Calculated properties

[r2SCAN meta-GGA] GaAu3La2 in Pmm2 (remark: without LO-TO splitting): highest Γ-point phonon frequency = 197 cm-1
[r2SCAN meta-GGA] ZnPdZr4 in P4/mmm: calculated band gap = 0.00 eV
[PET-OMat-S (machine-learned potential)] AlAg5 in P-62m: average volume per atom = 17.4 Å³ per atom
[r2SCAN meta-GGA] monoclinic WNiO4, biaxially strained by +0.75% in the (010) plane (remark: not the ground state; without LO-TO splitting): highest Γ-point phonon frequency = 870 cm-1; vs measured: unstrained WNiO4 (monoclinic wolframite, P2/c): highest zone-centre phonon 892 cm⁻¹ (single crystal, 300 K, polarized Raman scattering)
[HSE06 hybrid DFT] SnGa4As2Se in I-42m: heat of formation = -0.35 eV/atom
[DFT (PBEsol)] HgCdRb2Sb2 in P-6m2 (remark: without LO-TO splitting): highest Γ-point phonon frequency = 162 cm-1
[PBEsol+D3(BJ)] Al3PAsSb in C2221, at 4.5 GPa: calculated band gap = 1.05 eV
[HSE06 hybrid DFT] Zn4Si3GeN8 in P1, at 3 GPa: calculated minimum direct band gap = 4.735 eV
[DFT-LDA] MgZnO2 in P-4m2, -4.5% biaxial strain in the (001) plane: E_strained − E_unstrained = 15.84 meV atom⁻¹, average in-plane normal stress (+ tensile, − compressive) = -5.396 GPa
[DFT (PBEsol)] AcAg2BSe2S2 in C2: modulus of rigidity (Hill average) = 25.23 GPa, E_VRH = 67.57 GPa, maximum zone-centre phonon frequency ω_max of the modelled cell = 660.4 cm-1, ΔH_mix relative to AcAg2BS4 (I222) and AcAg2BSe4 (I222) = 4.529 meV atom⁻¹, Poisson's ratio (Hill) = 0.339, longitudinal sound speed in the polycrystalline material = 3.909 km/s
[HSE06 hybrid DFT] GaMoO4F in P4/nmm, at 8 GPa: calculated band gap = 4.70 eV
[rev-vdW-DF2] ZnRh3CaSr in R3m: calculated band gap = 0.00 eV
[DFT (PBEsol)] cubic Th3P4-type Ti3N4: bulk modulus = 254 GPa; vs measured: bulk modulus 290 GPa (X-ray P-V equation of state in a diamond anvil cell)
[DFT (PBEsol)] Be4Te3O in P-43m: heat of formation = -0.58 eV/atom
[TASK] Al2AsP in R3m: calculated minimum direct band gap = 3.208 eV
[rVV10] ZrSe2Cl2 in P-1 (remark: doubtful): conduction-band effective mass = 1.54 m_0
[r2SCAN meta-GGA] SnAu4Sc in P6/mmm, lattice parameters set to YAu4Sn values: ⟨dNN⟩ = 2.881 Å, mean Sc-site bond distance (CN = 14) = 3.126 Å
[r2SCAN meta-GGA] Na4Cl3Br in Pm-3m: static k value = 6.0
[MS0] AuInTe2 in P1, +0.8% biaxial strain in the (001) plane: average in-plane normal stress (+ tensile, − compressive) = 0.386 GPa
[HSE06 hybrid DFT] Zn2TeSe in Cm, ε_biax = +2.4% in the (001) plane, all other strains zero: calculated minimum direct band gap = 1.982 eV; vs measured: unstrained ZnSe0.5Te0.5 (alloy, F-43m): band gap 2.12 eV
[HSE06 hybrid DFT] AuLaO2 in R-3m: D_calc = 7.907 g/cm3, ⟨dNN⟩ = 2.112 Å, a = 3.865 Å, lattice parameter c = 17.91 Å, mean Au-site bond distance (CN = 2) = 2.004 Å
[r2SCAN meta-GGA] Mo3W5 in P-4m2: average volume per atom = 16.0 Å³ per atom
[r2SCAN meta-GGA] SnAg2MgSe4 in P-42m, +3% uniaxial deformation along [001] (remark: without LO-TO splitting): highest Γ-point phonon frequency = 292 cm-1
[HSE06 hybrid DFT] Zn4Cu3Au in P4/mmm, shear strain of +4.5% between the [100] and [001] directions: density of states within about 0.2 eV of the Fermi energy = 0.208 states/eV per atom